Calculated properties

Ti2AlRh (P4/mmm) | DFT (LDA) | volume per atom 14.4 A^3/atom
ordered PbGe1.5Si1.5 (Pm) | r²SCAN+SOC | volume per atom 25.4 A^3/atom
K2InBiIBr5 (P1) | DFT (r2SCAN) | volume per atom 40.3 A^3/atom
AgCoB (P4/nmm) | DFT-PBEsol | volume per atom 11.1 A^3/atom
Mn5Si (R32) | WC | volume per atom 10.7 A^3/atom
HgPtCl6 (C2/m), uniaxially strained by -3% along [001] | HSE06+D3 | volume per atom 25.3 A^3/atom
SrAg4Sb2 (R-3m) | rev-vdW-DF2 | volume per atom 23.1 A^3/atom; vs measured: volume = 23.19 Å³/atom (295 K, diffraction)
Al4P2AsSb (R3m), 2 GPa | DFT-PBEsol | volume per atom 22.5 A^3/atom